Calculated properties

Al1 Ga1 Nb2 O8 (Cm) | hybrid DFT (HSE06) | computed smallest direct gap 5.373 eV
BSi2As (I-42d), at 1.5 GPa | r2SCAN0 | computed smallest direct gap 1.374 eV
cubic BAs (F$\bar{4}$3m), at 12 GPa | r2SCAN+D4 | computed smallest direct gap 3.540 eV; vs expt.: BAs (zinc blende, F-43m) at ambient pressure: smallest direct gap 4.12 eV (300 K, spectroscopic ellipsometry)
Cl1 I3 S4 Sb4 (Cm), on the lattice of Sb4Se4I3Cl | evGW0@r2SCAN | computed smallest direct gap 1.788 eV
ordered Cd$_{0.6}$Hg$_{0.4}$S (R3m), -1% uniaxial strain along [0001] | CAM-B3LYP | computed smallest direct gap 3.604 eV | energy relative to the unstrained cell 0.628 meV/atom | uniaxial stress, positive in tension -0.780 GPa
Al3 N2 P1 (P31m) | r2SCANh | computed smallest direct gap 2.655 eV
Br3 Ca3 P1 (Pm$\bar{3}$m) | DSH | computed smallest direct gap 3.358 eV
Ga5Al3P5As3 (P3m1) | DFT (r2SCAN) | computed smallest direct gap 1.481 eV